Computed values

At the DFT (PBEsol) level, Cd substituting for Ag (4-fold site) in Ag6GeSO8 (I41/amd) (1 in 12) shows a computed largest E_g near the Fermi energy of 0.355 eV and a computed occupied-unoccupied gap of 0.000 eV.

In experiments on undoped GeS2 (amorphous), the optical gap is 3.2 eV (298 K, approximate). At the HSE06+D3(BJ) level, Cr substituting for Ge in GeS2 (P42/nmc) (1 in 8) shows a computed largest E_g near the Fermi energy of 0.859 eV, a computed occupied-unoccupied gap of 0.859 eV, a total spin magnetic moment of the cell of 2 μB and a largest local magnetic moment (spin contribution) of 2.107 μB.

In experiments on undoped In0.75Ga0.25As (alloy, F-43m), the band gap is 0.57 eV (12 K, band-to-band photoluminescence peak). According to r2SCAN0, a neutral In-on-Ga antisite in In3GaAs4 (P-4m2) (32-atom cell) has a computed largest E_g near the Fermi energy of 1.322 eV and a computed occupied-unoccupied gap of 1.322 eV.

At the r2SCAN meta-GGA level, a neutral Mg vacancy (site 1 of 2) in Mg3CdZn2O6 (C222) (48-atom cell) shows a computed largest E_g near the Fermi energy of 1.884 eV and a computed occupied-unoccupied gap of 0.000 eV.

According to sX-LDA, a Si_Ge center in orthorhombic CuIrGeS₄ (Imma) (sublattice concentration 1/4) has a computed largest E_g near the Fermi energy of 1.246 eV and a computed occupied-unoccupied gap of 1.246 eV.

According to r2SCAN meta-GGA, a Si_Ni center in 2H-BaNiO₃ (sublattice concentration 1/6) has a computed largest E_g near the Fermi energy of 1.835 eV and a computed occupied-unoccupied gap of 1.835 eV.

At the r2SCAN meta-GGA level, a Cl_O center (site 2 of 2) in tetragonal LaSi₂TaO₈ (I4̄) (sublattice concentration 1/32) shows a computed largest E_g near the Fermi energy of 2.789 eV and a computed occupied-unoccupied gap of 0.637 eV.

At the rVV10 level, orthorhombic AuI (Cmme) shows a computed largest E_g near the Fermi energy of 0.943 eV and a computed occupied-unoccupied gap of 0.943 eV.

In experiments on undoped AlN (phase not stated), the band gap is 6.2 eV (298 K, second group's measurement, ±0.1 eV, optical absorption). At the GAM level, Mo substituting for Al in AlN (Fm-3m) (1 in 27) (remark: doubtful) shows a computed largest E_g near the Fermi energy of 1.227 eV.

According to HSE06 hybrid DFT, a Sn_Ga center in monoclinic MgGaAlO₄ (C2/m) (sublattice concentration 1/6) has a computed largest E_g near the Fermi energy of 3.561 eV, a computed occupied-unoccupied gap of 0.456 eV, a total spin magnetic moment of the cell of 1 μB and a largest local magnetic moment (spin contribution) of 0.211 μB.

At the HSE06 hybrid DFT level, monoclinic Ag₂MnF₅ (C2/c) shows a computed largest E_g near the Fermi energy of 3.808 eV, a computed occupied-unoccupied gap of 3.808 eV and a largest local magnetic moment (spin contribution) of 3.465 μB.

At the HSE06 hybrid DFT level, Sb substituting for As in BaSr8As6 (R-3) (8.33% Sb) shows a computed largest E_g near the Fermi energy of 1.098 eV and a computed occupied-unoccupied gap of 1.098 eV.